DFT results

r2SCAN predicts that RePt3 (R-3m) has a bulk elastic modulus of 298 GPa.
r2SCAN predicts that the (110) face of rubidium niobate (RbNbO3) (P4mm) has a γ_surf of 0.60 J/m².
r2SCAN predicts that CdSc8In22TcS48 (R3) has a rigidity modulus of 29 GPa and a tensile modulus of 77 GPa.
HSE06 gives Sr2Pr2O5 (R-3m) (remark: 4f levels left out) a calculated direct band gap of 5.31 eV.
RPBE predicts that the (001) surface of Mg3Pt6Ga2Pb (I4/mmm) has a chlorine adsorption energy calculated with the RPBE functional of -0.33 eV.
r2SCAN predicts that KSc20Se30 (P2/m) has a mass per unit volume of 4.05 g cm⁻³, a formation energy with respect to competing phases of 29 meV per atom, a cohesive energy per atom of 5.02 eV per atom and a density of states at the Fermi level of 0.20 per eV per atom.
r2SCAN predicts that TlYZnS3 (Cmcm) has a calculated direct band gap of 2.81 eV and a calculated E_gap with SO coupling of 2.50 eV.
PBEsol gives Ti7In2B12 (P-6m2) a heat of formation of -0.97 eV per atom.
r2SCAN+rVV10 gives InTe3 (P-3m1) a heat of formation of -0.15 eV per atom.
r2SCAN gives Ti8Al4CN3(10-12) surface (P-3m1) an E_vac − E_F of 3.67 eV.
r2SCAN+rVV10 predicts that Ge2Si3 (P4_12_12) has a rigidity modulus of 55 GPa and a tensile modulus of 136 GPa.
In the lab, WO3 (P21/c) shows a smallest direct gap of 3.5 eV (direct optical gap, photoelectrochemical). HSE06 predicts that monoclinic tungsten trioxide (P2_1/c) has a calculated direct band gap of 2.93 eV.
r2SCAN predicts that Ca4ReN4 (P-1) has a largest atom-resolved magnetic moment of 0.16 Bohr magnetons, a μ_0M_s of 0.00 T and an energy by which FM order is favored over the best competing order of -24 meV per magnetic atom.
r2SCAN+rVV10 predicts that Rb5K2Ag8V5O20 (C2) has a magnetization M of 0.00 Bohr magnetons per atom.
r2SCAN gives ScAl7P8 (P3m1) a heat of formation of -0.76 eV per atom.
r2SCAN gives layered perovskite BaLa2In2O7(111) surface a γ_surf of 1.07 J/m².
r2SCAN+rVV10 predicts that SrCa2SnTe4 (P4/mmm) has a heat of formation of -1.52 eV per atom.
HSE06 gives copper(I) perrhenate (CuReO4) (P3_121) a calculated direct band gap of 2.72 eV and a calculated E_gap with SO coupling of 2.61 eV.
r2SCAN predicts that Ru3Al2Si(131) surface (Cmmm) has a γ_surf of 2.37 J/m².
the study of adsorption in HSE06 (starting from r2SCAN+rVV10's structures) predicts that the (001) surface of HgCd2ZnTe4 (P-4m2) has a HSE06 adsorption energy of O of 2.35 eV, a HSE06 adsorption energy of S of 0.87 eV and an E_ads(O) − E_ads(S) (HSE06) of 1.48 eV.
r2SCAN gives Fe4AlSi3(10-11) surface (R3) (remark: on the FeAl side of (10−11), with the saddle 0.09 eV below the gas) an E_a(NH3(g) dissociative adsorption, r2SCAN) of 0.00 eV.
HSE06 predicts that CsNdTe2 (R-3m) has a heat of formation of -1.64 eV per atom.
r2SCAN predicts that CsLuO2 (R-3m) has a heat of formation of -2.86 eV per atom.
r2SCAN+rVV10 predicts that Zr2Ga5Te2 (I4/mmm) has a magnetization M of 0.00 Bohr magnetons per atom.
r2SCAN+U predicts that MgNiO2 (P4/mmm) has a heat of formation of -2.16 eV per atom.
Experiment gives Li2PtO3 (C2/m) a band gap of 2.3 eV (UV-visible reflectance). HSE06 predicts that Li2PtO3 (C2/m) has a calculated direct band gap of 3.91 eV, a mass per unit volume of 7.72 g cm⁻³ and a formation energy with respect to competing phases of -64 meV per atom.
HSE06 predicts that HgBe3Te4 (P-43m) has a calculated E_gap of 1.72 eV.
r2SCAN+rVV10 predicts that Li2BaTiSe4 (I-42m) has an atomic volume of 25.9 A^3/atom.
r2SCAN gives Au6AlS2 (P2_1/m) a mass per unit volume of 12.00 g cm⁻³, a formation energy with respect to competing phases of 187 meV per atom, a cohesive energy per atom of 3.53 eV per atom and a density of states at the Fermi level of 0.27 per eV per atom.
r2SCAN predicts that Ga2Ge2S5 (Pna2_1) has a heat of formation of -0.56 eV per atom.
r2SCAN+rVV10 predicts that CaMg26O27 (Fm-3m) has a mass per unit volume of 3.61 g cm⁻³, a formation energy with respect to competing phases of 20 meV per atom and a cohesive energy per atom of 5.36 eV per atom.
r2SCAN predicts that SrPb2V2O8 (R-3m) has a mass per unit volume of 6.50 g cm⁻³, a formation energy with respect to competing phases of 13 meV per atom and a cohesive energy per atom of 5.45 eV per atom.